Computed values

PBE+D3(BJ) predicts that ZrPtS4 [P2/m, #10] has a minimum distance from S to its nearest neighbors of 2.422 Å and a longest S bond length in the first coordination shell of 2.555 Å.
rev-vdW-DF2 predicts that ordered W0.5Mo0.5Te2 [P-6m2, #187] has a mean atomic volume of 25.4 Å3/atom.
PET-MAD-S 1.6+D3(BJ) (machine-learned potential) predicts that In3GaTeSe3 [Pm, #6] ((001) in-plane biaxial strain of -0.75%) has a mean atomic volume of 29.1 Å3/atom.
PBE predicts that PdCoSe2 [R-3m, #166] ((0001) in-plane biaxial strain of +1.2%) has a strain along the (0001) plane normal of -0.624 %.
GLLB-SC predicts that AlB2P2Sb [P3m1, #156] (under 2.5 GPa pressure) has a computed smallest direct gap of 0.854 eV.
r2SCAN gives PbMnPtO4 [Pbam, #55] a total magnetic moment per atom of 0.00 Bohr magnetons per atom.
r2SCAN predicts that NaCuSe [P4/nmm, #129] has a mean atomic volume of 18.8 Å3/atom. When it is measured, the volume is 19.11 Å³/atom (diffraction).
PBE gives CaMgNH [I41md, #109] (+1.5% (100) biaxial strain, out-of-plane dimension fixed) a ΔE vs. the undeformed cell of 2.937 meV per atom and an average of the two in-plane principal stresses (tension taken as positive) of 2.232 GPa.
r2SCAN+rVV10 predicts that ordered CdTe0.75S0.25 [Cm, #8] has a formation enthalpy of -0.55 eV atom⁻¹.
PBE predicts that Li2GaAlO4 [C2/m, #12] ((010) in-plane biaxial strain of +1.5%) has an effective mass of electrons of 0.45 m0.
LDA (VWN) predicts that Ba2RuNbO6 [P4/mmm, #123] has a density of states N(E) averaged over approximately EF ± 0.2 eV of 0.465 states/eV per atom and a maximum local spin moment of 0.001 μ_B.
BLYP predicts that WMoP3Sb [Cm] (on the lattice of WMoP3As) has a computed energy gap of 0.00 eV.
PET-OMat-S (machine-learned potential) gives ordered Zr0.75Hf0.25O2 [P-4m2, #115] ((001) in-plane biaxial strain of +1%) a mean atomic volume of 11.7 Å3/atom.
PBEsol gives c-BN a harmonic mean of the directional hole effective masses of 0.517 m0.
PBEsol predicts that MgTe [F-43m, #216] has a K0 of 36 GPa.
PBEsol predicts that Al3PN2 [Cmc21, #36] has a K0 of 151 GPa.
SevenNet-0 (machine-learned potential) predicts that CaZrPd4P4 [C2/m, #12] (remark: doubtful: it relaxed to a cell whose proportions differ from the given one's by over 8%) has a K0 of 119 GPa.
PBEsol predicts that NaGaSe2 [I-42d, #122] has a mean atomic volume of 26.1 Å3/atom.
LDA gives In3PNSb [Imm2, #44] a density of states N(E) averaged over approximately EF ± 0.2 eV of 0.255 states/eV per atom.
PBEsol gives ordered AlAs0.75Sb0.25 [Cm, #8] a lowest ω_opt(Γ) (< 0 if imaginary) of 55.97 1/cm.
PBE gives Lu2VCrO6 [P4/mmm] (on the lattice of Pr2VCrO6) an average nearest-neighbor distance of 2.085 Å and a mean distance between the lutetium site and the 12 closest atoms of 2.741 Å.
PBEsol predicts that SrIn2As2 [P63/mmc] (-1.2% uniaxial strain along [11-20]) has a mean atomic volume of 27.8 Å3/atom.
PBE+D4 gives HgZnTe2 [P-4m2] (-0.75% uniaxial strain along [110]) a ΔE vs. the undeformed cell of 0.161 meV per atom and an axial stress under uniaxial loading (tensile positive) of -0.200 GPa.
PBE predicts that InCuO [Pma2, #28] (remark: without LO-TO splitting) has a maximum zone-center phonon frequency (no LO-TO splitting) of 590 1/cm.